Calculated properties

- rutile germanium dioxide (P4₂/mnm), at 16 GPa: LDA (remark: without LO-TO splitting) top optical phonon 917 cm⁻¹ [measured: GeO2 (rutile, P42/mnm) at ambient pressure: highest zone-centre phonon = 870 cm⁻¹ (single crystal, nonpolarized backscattering Raman)]
- Pb5S2Se3 (C2/m): SevenNet-l3i5 (machine-learned potential) volume 28.9 Å³ per atom